CrSiTe3 (R-3) | r2SCAN+rVV10 | magnetic moment 0.60 μB per atom; vs experimental value: saturation moment per atom = 0.56 μB (single crystal, 2 K, vibrating sample magnetometry)
FrCoO2 (Cmcm) | r2SCAN+U | magnetic moment 0.00 μB per atom
Y3Sc7Pt4 (C2/m) | r²SCAN | magnetic moment 0.22 μB per atom
VPd₆Au₃ (P2₁/m) | r²SCAN | magnetic moment 0.16 μB per atom
Hg3OsF6 (C2/m) | r2SCAN+rVV10 | magnetic moment 0.00 μB per atom
La₂YMg (P4mm) | r²SCAN | magnetic moment 0.00 μB per atom
K₂Cu₃(SeO₃)₄ (P-1) | r2SCAN+U | magnetic moment 0.00 μB per atom
Tl₄VCl₆ (P4/mnc) | r2SCAN+U+rVV10 | magnetic moment 0.00 μB per atom
NaCuAlF₆ (P-31c) | r²SCAN | magnetic moment 0.11 μB per atom
AlCrTiO₆ (P4₂nm) | r2SCAN+U | magnetic moment 0.11 μB per atom
ZrVAg (P4/nmm) | r²SCAN | magnetic moment 0.00 μB per atom
Ta4MnPt5 (P4/mmm) | r²SCAN | magnetic moment 0.00 μB per atom
CuSnOS (P4/nmm) | r2SCAN+rVV10 | magnetic moment 0.00 μB per atom
La2Fe4Sb5 (Cm) | r²SCAN | magnetic moment 0.00 μB per atom
Sr₂YCu₄O₈ (Cmmm) | r²SCAN | magnetic moment 0.00 μB per atom
Ag₃FeV₂O₈ (C2/c) | r2SCAN+U | magnetic moment 0.00 μB per atom
elpasolite Cs₂NaEuCl₆ | r2SCAN+rVV10 | magnetic moment 0.60 μB per atom
MnSnF₆ (P312) | r2SCAN+U | magnetic moment 0.00 μB per atom
Tl2Mn(SO4)2·6H2O (P21/c) | r2SCAN+U+rVV10 | magnetic moment 0.16 μB per atom
ScZrFe (C2/m) | r²SCAN | magnetic moment 0.00 μB per atom
Sc₈PdIn₃ (P6₃mc) | r²SCAN | magnetic moment 0.00 μB per atom
Mn4Pd5In (Pmmm) | r²SCAN | magnetic moment 0.00 μB per atom
LaNi₁₀Si₂ (Immm) | r²SCAN | magnetic moment 0.11 μB per atom
Ag₂PbIrCl₈ (P2/m) | r2SCAN+rVV10 | magnetic moment 0.07 μB per atom